r²SCAN run on Zr2Au (I4/mmm, tetragonal), neutral Zr vacancy (V_{Zr}), Zr-rich (remark: ends as Au on Zr's site beside a vacancy of Au) finished: formation enthalpy = 2.36 eV
r2SCAN shifted to the HSE06 gap+SOC run on PbSe (P63/mmc, hexagonal) finished: direct-transition absorption coefficient α(589 nm) = 41 per μm
r²SCAN run on Sc2VCo3 (P63/mmc, hexagonal) finished: fractional change in magnetic moment per fractional change in volume = 27.1
HSE06+SOC run on CaIn2P2 (P63/mmc, hexagonal), electron carriers finished: Seebeck coefficient at 600 K and a carrier concentration of 1e+18 cm⁻³ = -547 μV/K, Seebeck coefficient at 600 K and a carrier concentration of 1e+19 cm⁻³ = -353 μV/K, Seebeck coefficient at 600 K and a carrier concentration of 1e+20 cm⁻³ = -191 μV/K, Seebeck coefficient at 600 K and a carrier concentration of 1e+21 cm⁻³ = -95 μV/K
r²SCAN run on melt-quenched amorphous Ge0.79Bi0.21O1.895 (remark: a learned potential made the glass) finished: low-frequency dielectric constant = 8.845
r2SCAN+rVV10 and r2SCAN run on chalcopyrite LiInTe2 (I-42d) finished: polaron-renormalised hole mass = 0.64 mₑ
r²SCAN run on HfIrPt2 (P4/mmm), 193Ir Mössbauer spectrum finished: Ir Mössbauer ΔE_Q = -0.81 mm/s, EFG V_zz (Ir) = -5.26 ×10²¹ V/m², η of the EFG at Ir = 0.00
r²SCAN run on Ti8Pt3Ag (P4/mmm) finished: number of interstitial electrons per formula unit = 0.75
r2SCAN+SOC run on FeNi5As (P4/mmm) finished: magnetic anisotropy energy density = -0.69 MJ/m³, E_MCA = -0.18 meV per magnetic atom
HSE06+SOC run on BiSb3Te3S3 (Cm, monoclinic), p-type carriers finished: Seebeck coefficient at 900 K and a carrier concentration of 1e+18 cm⁻³ = 29 μV/K
r²SCAN run on C15 YbIr2 finished: σ_abs/V for a small spherical nanoparticle in water at λ = 400–700 nm = 12 μm²/μm³, σ_abs/V for a small spherical nanoparticle in water at λ = 700–1350 nm = 2.6 μm²/μm³
r2SCAN+SOC run on RhPt5 (Cmmm, orthorhombic) finished: magnetic anisotropy energy density = 1.04 MJ/m³, E_MCA = 0.59 meV per magnetic atom, anisotropy field = 6.7 T
r²SCAN run on Hg2(HF2)F4 (C2/m, monoclinic) finished: EFG V_zz (Hg) = 13.4 ×10²¹ V/m², η of the EFG at Hg = 0.96, unsigned quadrupole coupling constant (QCC) of Hg = 125 MHz, highest Hg NQR frequency = 71.5 MHz
r2SCAN with HSE06 band edges run on Cd3SiO5 (P4/nmm, tetragonal), O vacancy (V_{O}), site 2c at 0.25 0.25 0.89, in the growth that favours it most (remark: further charges may be stable) finished: formation energy (E_F = E_g/2) = -1.20 eV
MS2 run on Li2O (Fm-3m, cubic) finished: stiffness matrix element C33 = 220 GPa, stiffness matrix element C44 = 62.3 GPa, stiffness matrix element C66 = 62.3 GPa [experiment: C44 59 GPa (300 K, inelastic neutron scattering)]
HSE06+SOC run on CaO2 (I4/mmm, tetragonal), electron carriers finished: maximum PF/τ at 300 K = 15 ×10¹⁰ W/(m K² s), maximum PF/τ at 600 K = 55 ×10¹⁰ W/(m K² s), maximum PF/τ at 900 K = 110 ×10¹⁰ W/(m K² s)
r2SCAN+rVV10 run on CeAgBr4 (P2/m, monoclinic) finished: energy above the hull (EAH) = 70 meV atom⁻¹
r2SCAN with HSE06 band edges run on Tb3ONSe2 (C2/m, monoclinic), vanadium dopant on a Tb site, site 4i at 0.39 0 0.06 (remark: further charges may be stable) finished: configuration-coordinate crossing-point barrier for electron capture by the +2 charge state = 0.20 eV
r²SCAN run on a-Ni27W73 (remark: a learned potential made the glass) finished: Young's modulus (Y) = 181.346 GPa
r²SCAN run on BaOsTeO6 (P312, trigonal), 189Os Mössbauer spectroscopy finished: signed quadrupole coupling constant (QCC) of Os = -16.13 mm/s, EFG V_zz (Os) = -22.7 ×10²¹ V/m², η of the EFG at Os = 0.00
r²SCAN run on Pd5Au4Al4 (I4/m) finished: EFG V_zz (Au) = 4.16 ×10²¹ V/m², η of the EFG at Au = 0.58, unsigned quadrupole coupling constant (QCC) of Au = 55.0 MHz, highest Au NQR frequency = 29.0 MHz
r²SCAN run on Ra2BiF8 (Imm2, orthorhombic) finished: computed minimum direct band gap = 0.68 eV, computed E_g (with SOC) = 0.58 eV
HSE06+SOC run on CaBi2Se4 (R-3m, rhombohedral), p-type carriers finished: Seebeck coefficient at 600 K and a carrier concentration of 1e+21 cm⁻³ = 49 μV/K
r²SCAN run on ZnIrTaO6 (P42nm) finished: unsigned quadrupole coupling constant (QCC) of Ir = 448 MHz, highest Ir NQR frequency = 225 MHz, η of the EFG at Ta = 0.56
r²SCAN run on Cu9Au2Ge (P4/mmm, tetragonal), 197Au Mössbauer spectroscopy finished: Au Mössbauer ΔE_Q = 0.24 mm/s, EFG V_zz (Au) = 2.28 ×10²¹ V/m², η of the EFG at Au = 0.00
r²SCAN run on Sc2Pt9Au (P4/mmm, tetragonal) finished: EFG V_zz (Au) = 3.39 ×10²¹ V/m², η of the EFG at Au = 0.00
r2SCAN+SOC run on ThCo2Ge2 (I4/mmm, tetragonal) finished: orbital moment of Th for c-axis magnetisation = -0.011 Bohr magnetons, Th orbital moment for magnetization along the a axis = -0.021 Bohr magnetons
r2SCAN+rVV10 shifted to the HSE06 gap run on NaCuCl4 (P21/c, monoclinic) finished: direct-transition absorption coefficient α(589 nm) = 27 per μm
r²SCAN run on Pd2AuSn4 (R-3m, rhombohedral) finished: unsigned quadrupole coupling constant (QCC) of Au = 258 MHz, highest Au NQR frequency = 129 MHz
r2SCAN+rVV10 run on BaSrMgPd (R3m) finished: magnetization M = 0.00 μ_B/atom
r2SCAN+rVV10 run on Sr2Ni (C2/m, monoclinic) finished: average Sr Bader charge = 0.73 e, average Ni Bader charge = -1.46 e
r²SCAN run on Sr2CrRuO6 (C2/m, monoclinic) finished: site-averaged Cr spin moment (incl. induced contributions) = 2.65 Bohr magnetons, site-averaged Ru spin moment (incl. induced contributions) = 2.65 Bohr magnetons